Simulation summary

GGA-PBEsol predicts that Nb₂LiKO₆ (R32, No. 155) has a volume of 11.9 Å³ per atom.
rev-vdW-DF2 gives SnWS₄ (Imma, No. 74) a density of states within about 0.4 eV of the Fermi level of 0.395 states/eV per atom.
GGA-PBE predicts that In₂Fe₄NbTa (R3̄m, No. 166) (+1.2% (0001) biaxial strain) has a volume of 14.6 Å³ per atom.
GGA-PBE predicts that NbHfN₂ (P6̄, No. 174) has a density of states within about 0.4 eV of the Fermi level of 0.384 states/eV per atom.
r²SCAN gives Sn₆Co₆Mg (P6/mmm, No. 191) an energy of formation of 0.09 eV per atom.
PBE+D3(BJ) gives MgSeO (R3) an energy of formation of -1.43 eV per atom.
GGA-PBEsol gives Hf₃Si₃N₈ (C2, No. 5) a calculated smallest direct gap of 1.756 eV.
HSE06@PBE gives AlIn₂P₂As (P3m1, No. 156) (-3% (0001) biaxial strain) a calculated smallest direct gap of 1.587 eV.
PET-OMat-S (machine-learned potential) gives Mo₂RuNb (Fm3̄m, No. 225) a volume of 15.9 Å³ per atom.
HSE predicts that Ta₂O₅ (Pmmn, No. 59) (+1.5% (001) biaxial strain) has a calculated smallest direct gap of 4.209 eV. In the lab, unstrained Ta2O5 (Amm2) shows a band gap of 4.0 eV (powder, diffuse reflectance).
GGA-PBE gives V₂N (P4₂/mnm, No. 136) (at the lattice parameters of Ti₂N) a resistivity times mean free path, ρλ (along c) of 9.790 10⁻¹⁶ Ω m².
PET-OMat-S (machine-learned potential) gives Ni₂CoRu₂Si₁₀ (R3m, No. 160) a volume of 14.0 Å³ per atom.
PET-MAD-S 1.6 (machine-learned potential) gives ZrWS₄ (P6̄m2, No. 187) (remark: doubtful: it includes the strain energy of another functional's geometry) an energy of formation of -1.18 eV per atom.
LDA+SOC predicts that In₂SbP (P4mm, No. 99) (remark: doubtful) has a density of states within about 0.2 eV of the Fermi level of 0.216 states/eV per atom.
r²SCAN gives β1-ZnNi (P4/mmm, No. 123) a density of states within about 0.2 eV of the Fermi level of 0.285 states/eV per atom and a mean Fermi velocity of 7.635 10⁵ m/s.
rSCAN predicts that Pt₂Co₃Fe₃ (Pmmm, No. 47) (+2.25% uniaxial deformation along [100]) has a net moment of 1.88 μB per atom.
PET-OMat-S (machine-learned potential) gives Ag a volume of 17.9 Å³ per atom. In the lab, it shows a volume of 16.87 Å³/atom (diffraction).
r²SCAN gives WTaC₂ (P4/mmm, No. 123) a lattice constant a of 3.119 Å, a lattice constant c of 4.432 Å, a density of 14.97 g/cm³, a mean distance to the nearest neighbour of 2.206 Å, a shortest distance from C to its first shell of neighbours of 2.206 Å and a longest distance from C to its first shell of neighbours of 2.216 Å.
GGA-PBE gives SnTi₂Ba₃O₉ (Cmmm, No. 65) (under 2.5 GPa pressure) a volume of 13.4 Å³ per atom.
GGA-PBEsol predicts that hexagonal WSi₂ (P6₄22, No. 181) has an energy of formation of -0.38 eV per atom. In the lab, WSi2 (tetragonal, I4/mmm) shows a formation enthalpy of -91.5 kJ/mol.
SevenNet-0 (machine-learned potential) gives NbScSr₂O₆ (P4/mmm, No. 123) a shear modulus (Hill average) of 77.27 GPa, a Young's modulus (Hill average) of 196.9 GPa, an elastic constant C11 of 296.9 GPa, an elastic constant C12 of 77.94 GPa, an elastic constant C13 of 74.85 GPa and an elastic constant C33 of 262.9 GPa.
GGA-PBEsol gives AlB₆N₄Sb₃ (Cm, No. 8) a mean distance from the Sb site to its first shell of neighbours of 2.579 Å.
GGA-PBEsol gives Zn₂CuMgO₄ (Pm, No. 6) a density of 4.998 g/cm³, a mean distance to the nearest neighbour of 1.954 Å, a lattice constant a of 5.143 Å, a lattice constant b of 3.250 Å, a lattice constant c of 5.618 Å and a β of the conventional cell of 90.26 °.
WC gives a two-dimensional crystal of PdTe₂ (remark: doubtful) a hole mass (harmonic mean over directions) of 1.155 m_e.